Simulation summary

Pt₁₂NbTi₃ in #123, neutral Heᵢ defect, periodic cell with 32 atoms
functional: r²SCAN+SOC
density of states within about 0.4 eV of the Fermi level: 0.822 states/eV per atom

InSn₂Ni₃ in #63
functional: r2SCAN meta-GGA
density of states within about 0.4 eV of the Fermi level: 0.486 states/eV per atom

SnNb₁₄Ta in #123, neutral Ta_{Nb} defect (site 2 of 5), periodic cell with 32 atoms
functional: HSE06 hybrid DFT
density of states within about 0.4 eV of the Fermi level: 0.904 states/eV per atom

Sn₈Cu₂AuPd₃ in #6
functional: r2SCAN meta-GGA
density of states within about 0.4 eV of the Fermi level: 0.362 states/eV per atom
energy of mixing from Pd2CuSn4 and Au2CuSn4 in the R-3m structure: -1.672 meV/atom

Ir₅TiMg₂B₂ in #127, Ag_{Ir} defect (4-fold site), 1-in-20 replacement
functional: BEEF-vdW
density of states within about 0.4 eV of the Fermi level: 0.221 states/eV per atom

Nb5Se4 in I4/m, W substituting for Nb (12-fold site), 1 in 15
functional: optB88-vdW
remark: doubtful: the average over energy may be far from the value at the Fermi level itself, and can even change the other way
density of states within about 0.4 eV of the Fermi level: 0.584 states/eV per atom

Y₃Si₂ in #127
functional: SCAN
density of states within about 0.4 eV of the Fermi level: 0.749 states/eV per atom

LaCu2GeSi in I4mm, neutral Cu-on-La antisite, 25-atom cell
functional: r2SCAN meta-GGA
density of states within about 0.4 eV of the Fermi level: 0.318 states/eV per atom

AgSr₄ in #221, neutral Hᵢ defect, periodic cell with 35 atoms
functional: BEEF-vdW
density of states within about 0.4 eV of the Fermi level: 1.002 states/eV per atom

A15 V₃Si in #223
functional: DFT (PBEsol)
density of states within about 0.4 eV of the Fermi level: 1.260 states/eV per atom

HfTaS2Te2 in P3m1, Sb substituting for S (next to 3 Ta), 1 in 8
functional: HSE06+D3(BJ)
density of states within about 0.4 eV of the Fermi level: 0.341 states/eV per atom

Nb4W2Co8CuAg in Fmmm
functional: DFT (PBEsol)
density of states within about 0.4 eV of the Fermi level: 0.926 states/eV per atom
energy of mixing from Nb2WCo4Ag and Nb2WCo4Cu in the Pmmm structure: 4.484 meV/atom

AlFe₄Si₃ in #123, neutral V_{Si} defect (site 2 of 3), periodic cell with 32 atoms
functional: HSE06 hybrid DFT
density of states within about 0.4 eV of the Fermi level: 0.321 states/eV per atom

B2 AlRu, W_{Al} defect, 1-in-16 replacement
functional: DFT (PBEsol)
density of states within about 0.4 eV of the Fermi level: 0.700 states/eV per atom

CuCa₂O₃ in #71, P_{Cu} defect, 1-in-5 replacement
functional: HSE06 hybrid DFT
density of states within about 0.4 eV of the Fermi level: 0.096 states/eV per atom

Ba3CaRu2O9 in P-3m1, Cu substituting for Ru, 16.7% Cu
functional: HSE06 hybrid DFT
remark: doubtful: the cells may be in different spin or electronic states, so their differences needn't come from the stated change
density of states within about 0.4 eV of the Fermi level: 0.089 states/eV per atom

Ir₃Y₅ in #193, Hf_{Y} defect (14-fold site), 1-in-20 replacement
functional: DFT (PBEsol)
density of states within about 0.4 eV of the Fermi level: 0.725 states/eV per atom

NiPt₃Co₂ in #123, Au_{Ni} defect, doped with 25% gold
functional: DFT (PBEsol)
density of states within about 0.4 eV of the Fermi level: 1.170 states/eV per atom
spin polarisation near the Fermi level: -45.08 %
net spin moment of the cell: 21.14 μB
largest spin moment on one atom: 1.944 μB

Au₄MgBa₂Si₃ in #115
functional: HISS
density of states within about 0.4 eV of the Fermi level: 0.317 states/eV per atom

Zr3Ir2RhAl3 in P31m, neutral Al-on-Ir antisite, 27-atom cell
functional: r²SCAN+SOC
density of states within about 0.4 eV of the Fermi level: 0.492 states/eV per atom

θ-MnN in I4/mmm
functional: r²SCAN-L
density of states within about 0.4 eV of the Fermi level: 0.367 states/eV per atom
largest spin moment on one atom: 3.390 μB
observed: MnN (theta-MnN, tetragonally distorted NaCl type, I4/mmm): ordered moment 3.3 μB (for Mn, 300 K, neutron powder diffraction)

Zr4Co7Ge3Si3 in R3m, neutral Co vacancy (12-fold site), 34-atom cell
functional: r2SCAN meta-GGA
remark: doubtful: the average over energy may be far from the value at the Fermi level itself, and can even change the other way
density of states within about 0.4 eV of the Fermi level: 0.475 states/eV per atom

Zr₃B₄ in #71
functional: r²SCAN+rVV10
density of states within about 0.4 eV of the Fermi level: 0.419 states/eV per atom

RuTa₂CN₂ in #6
functional: EV93
density of states within about 0.4 eV of the Fermi level: 0.496 states/eV per atom

cubic Laves phase Co₂Ti, Be_{Co} defect, doped with 25% beryllium
functional: HSE06 hybrid DFT
density of states within about 0.4 eV of the Fermi level: 0.459 states/eV per atom

SnSc₄GeN in #63
functional: BEEF-vdW
density of states within about 0.4 eV of the Fermi level: 0.678 states/eV per atom

Ag14InSn in P4/mmm, neutral O interstitial, 32-atom cell
functional: DFT-LDA
density of states within about 0.4 eV of the Fermi level: 0.273 states/eV per atom

Ni₂CuTeO₆ in #146, Bi_{Cu} defect, 1-in-4 replacement
functional: DFT (PBEsol)
density of states within about 0.4 eV of the Fermi level: 0.437 states/eV per atom
spin polarisation near the Fermi level: -38.10 %
net spin moment of the cell: 1.999 μB
largest spin moment on one atom: 1.406 μB

La₄Mg₃Ge in #123
functional: HSE06 hybrid DFT
density of states within about 0.4 eV of the Fermi level: 0.743 states/eV per atom

Pt5GaP in P4/mmm, neutral Ga-on-Pt antisite (11-fold site), 28-atom cell
functional: r²SCAN+SOC
density of states within about 0.4 eV of the Fermi level: 0.318 states/eV per atom

In₃Zn₄Sr₂Ge in #21
functional: HSE06 hybrid DFT
density of states within about 0.4 eV of the Fermi level: 0.315 states/eV per atom

Ga₂PdRhLa in #129, neutral Pd_{Rh} defect, periodic cell with 30 atoms
functional: rev-vdW-DF2
density of states within about 0.4 eV of the Fermi level: 0.586 states/eV per atom